formula & space group & case & theory & result & experiment \\
\hline
Y2Mn2O7 & Fd-3m & - & HSE06 & volume 10.9 Å³ per atom & volume = 11.03 Å³/atom (diffraction) \\
gallium sesquitelluride (Ga2Te3) & Fd-3 & - & r2SCAN+rVV10 & net magnetization 0.00 Bohr magnetons per atom & - \\
Al2(B3O7)(OH) & Pnma & - & r²SCAN & G-modulus 23 GPa; E 58 GPa & - \\
VW & Fd-3m & - & r²SCAN & net magnetization 0.00 Bohr magnetons per atom & - \\
wurtzite magnesium telluride & - & Li_{Mg} & r2SCAN, against HSE06's band edges & acceptor CTL w.r.t. VBM 0.77 eV; deepest defect transition level, from the nearer of the VBM and CBM 0.77 eV & - \\
CuAu-ordered InAlAs2 & P-4m2 & - & r2SCAN+rVV10 & volume 25.2 Å³ per atom & - \\
Ag24BiO4(PO4)7 & I23 & - & HSEsol & ρ_calc 6.75 g cm⁻³; ΔE vs. competing phases 32 meV per atom & - \\
cadmium tin diarsenide (CdSnAs2) & P3m1 & - & r2SCAN+rVV10 & net magnetization 0.00 Bohr magnetons per atom & - \\
Zr5Se4 & I4/m & - & r²SCAN & elongation of the equilibrium morphology 2.04; flatness of the equilibrium crystal habit 1; percentage of total facet area from the dominant form in the equilibrium morphology 72 %; average surface energy of the equilibrium crystal shape 0.71 J m-2; nanoparticle formation energy (size 5 nm) -1.138 eV per atom; Wadell sphericity of the Wulff polyhedron 0.82 & - \\
NaSr3SiS3 & I-43m & - & HSE06 & calculated bandgap energy 2.22 eV & - \\
strontium tetraborate (SrB4O7) & C2 & - & r²SCAN & volume 8.4 Å³ per atom & SrB4O7 (Pmn21): volume = 8.37 Å³/atom (diffraction) \\
FeBeSi & I4mm & - & derived from r2SCAN, and from the RPA on the lowest face (on RPBE's orbitals, with r2SCAN's relaxation) & Griffith fracture toughness (RPA) 1.40 MPa √m & - \\